First-principles data

1. strontium manganese fluoride SrMn2F6 (P-31m): r2SCAN+U (remark: not an altermagnet) degree of spin polarisation of a current flowing in the best direction 0.00 %, maximum altermagnetic splitting ΔE_max 0.00 eV, average altermagnetic (AM) splitting of opposite-spin bands 0.000 eV
2. barium gold antimonide BaAu3Sb (P4/nmm): DFT-r2SCAN bulk elastic modulus 66 GPa
3. NaLa(CO3)2 (Pmc21): DFT-HSE06 theoretical E_g 6.7 eV
4. Nb2Sn3Ni3Li4O16 (Cm): r2SCAN+U maximum local moment m_max 1.67 μB, saturation magnetization 0.00 T, min(E_non-FM) − E_FM -3 meV per magnetic atom
5. scandium rhodium carbide Sc3RhC4 (C2/m): DFT-r2SCAN average volume per atom 12 Å^3/atom; vs experimental value: volume 11.55 Å³/atom (diffraction)
6. iron aluminum silicide Fe5AlSi4 (P2_12_12_1), (010) surface: DFT-r2SCAN E_surf 2.0 J/m²
7. terbium titanium nitride TbTi2N (Cmmm): DFT-r2SCAN (remark: 4f levels left out) theoretical E_g 0.0 eV
8. strontium oxide SrO3 (Aea2): DFT-r2SCAN volumetric mass density 3.95 g cm⁻³, energy above the convex hull of competing phases 71 meV atom⁻¹, energy of cohesion 4.09 eV/atom
9. CuHfSiAs (P4/nmm): DFT-r2SCAN average volume per atom 16 Å^3/atom
10. Rb3OCl (Pnma): DFT-r2SCAN magnetic moment 0.0 Bohr magnetons per atom
11. cesium palladium arsenide Cs2PdAs2 (Cmcm): r2SCAN+rVV10 average volume per atom 33 Å^3/atom
12. InCuTeS (I2_12_12_1): r2SCAN+rVV10 average volume per atom 25 Å^3/atom